Computed values

monoclinic AgVP2Se6 [#5] by r²SCAN+rVV10 → volume 23.5 Å³ per atom [experiment: volume = 23.35 Å³/atom (diffraction)]
cubic NaSbSe2 [#227] by r²SCAN+rVV10 → volume 25.3 Å³ per atom